Calculated properties

Q: What does PBEsol+DMFT give for RuCu₂O₅ in I4mm, #107 (-2.4% isotropic strain within the (001) plane)?
A: The long-time d-shell moment in the paramagnet (maximum over sites) is 0.818 μ_B and the maximum short-time (τ = 0) d-shell moment is 1.507 μ_B.

Q: What does r²SCAN+rVV10 give for InGaTe₂ in I222, #23 (at 2 GPa)?
A: The volume per atom is 28.1 Å3/atom.

Task: estimate the PBEsol result for Ga₄Al₃Sb₄As₃ in Imm2, #44.
Answer: calculated lowest direct band-gap energy E_dir 0.420 eV

Q: What does PET-OMat-S (machine-learned potential) give for Ag₂Cu₄Pd₃Sn₃ in P3m1, #156 (remark: without LO-TO splitting)?
A: The highest optical phonon frequency at Γ is 175 cm⁻¹.

Q: What does LDA give for Ga5H9 in I4mm?
A: The calculated lowest direct band-gap energy E_dir is 1.546 eV.

Task: estimate the AK13 result for GaSF in P3m1, #156 (at 2 GPa).
Answer: hole conductivity effective mass (directional harmonic mean) 2.202 mₑ

Q: What does MS0 give for In₄Sn₄BiSb₃ in Pm, #6 (remark: doubtful: it includes the strain energy of another functional's geometry)?
A: The ΔE vs. P3m1 order is 0.419 meV/atom.

Q: What does HISS+SOC give for Mg4Ir4Ga2SiGe in I4mm?
A: The average DOS within approximately ±0.4 eV of the Fermi level is 0.221 states/eV per atom.

Task: estimate the PET-OMat-S (machine-learned potential) result for HfZrNbN₂ in R3m, #160 (remark: without LO-TO splitting).
Answer: highest optical phonon frequency at Γ 504 cm⁻¹

Task: estimate the RPA@r²SCAN result for Zr₂HgSn in P4/mmm, #123.
Answer: E_f -0.36 eV per atom

Q: What does WC give for NbNi₃ in P6₃/mmc, #194 (remark: doubtful: it includes the strain energy of another functional's geometry)?
A: The E_f is -0.31 eV per atom.
Measurements on NbNi3 (Pmmn) find a formation enthalpy of -127.2 kJ/mol (powder, calorimetry).

Q: What does optPBE-vdW give for Sc₇Pd₂Te₂ in Imm2, #44?
A: The average DOS within approximately ±0.4 eV of the Fermi level is 1.005 states/eV per atom.